## Y2ScRuC4 [Immm]
r2SCAN meta-GGA results
maximum atomic magnetic moment μ_max: 0.10 Bohr magnetons
saturation magnetic polarisation J_s: 0.02 T
absolute value of the spin polarization at E_F: 2 %
energetic preference for ferromagnetism over the lowest-lying alternative ordering: 1 meV per magnetic atom

## Y2CF2 [P-3m1]
r2SCAN meta-GGA results
ion-clamped dielectric constant (r²SCAN): 6.13

## Sr2Bi2ICl [P4/nmm]
r²SCAN, from the optical spectrum results
Drude plasma energy ħω_p: 5.20 eV

## H1 O3 Rb1 Te1 [P1]
r2SCAN meta-GGA results
volume per atom: 18.3 A^3/atom

## Ba1 P2 Re2 [I4/mmm], wavelength: 532, thickness: 10
DFT (PBEsol) results
smallest principal plasma frequency ħω_p: 1.73 eV
optical reflectance for 532 nm light: 46 %
quasi-static Q_LSPR (−ε_1/ε_2) at 532 nm: 0.02
CIELAB lightness: 74
a*: 2
b*: 13

## KTaN2 [I-42d]
HSE06 hybrid DFT results
calculated VBM–CBM gap: 3.67 eV
measured: KTaN2 (Pbca): band gap 2.5 eV (powder, diffuse reflectance)

## Chevrel-type NaMo6S8, no spin
r2SCAN meta-GGA results
formation energy: -0.89 eV atom⁻¹

## Ba1 Na1 P1 [P6_3/mmc]
HSE06 hybrid DFT results
calculated direct gap E_g^dir: 1.50 eV

## Ga1 H6 Na1 Sr1 [F-43m]
HSE06 hybrid DFT results
calculated VBM–CBM gap: 2.40 eV

## I1 Nb1 Te4 [P-1]
r²SCAN+D4 results
net magnetic moment μ: 0.00 μ_B/atom

## Al1 O4 Ta1 [C2/m]
r²SCAN+rVV10 results
lowest Γ-point optical vibrational wavenumber: 97 cm-1
highest phonon frequency at Γ with the non-analytical term correction: 1060 cm-1

## Ac1 O6 Rb1 Zr2 [Pmn2_1]
r2SCAN meta-GGA results
formation energy: -3.45 eV atom⁻¹

## Si2 Th3 [P4/mbm]
r2SCAN meta-GGA results
fraction of incident solar radiation absorbed by a flat surface: 36 %
quasi-static Q_LSPR (−ε_1/ε_2) at 633 nm: 0.33
optical reflectance for 633 nm light: 65 %
polarised reflectance contrast ΔR at 633 nm: 1 points
plasma frequency anisotropy ω_p,mid/ω_p,max along the principal axes: 1

## Mg4ScPS4 [Pm]
r2SCAN meta-GGA results
volume per atom: 18.0 A^3/atom

## Al2 As2 K2 O7 [R-3m]
r2SCAN meta-GGA results
ion-clamped dielectric constant (r²SCAN): 2.70

## Cl6 K3 Mg1 Na1 [R-3c]
DD-r²SCANH results
energy by which the lowest direct gap exceeds the band gap with the DD-r2SCANH functional: 0.07 eV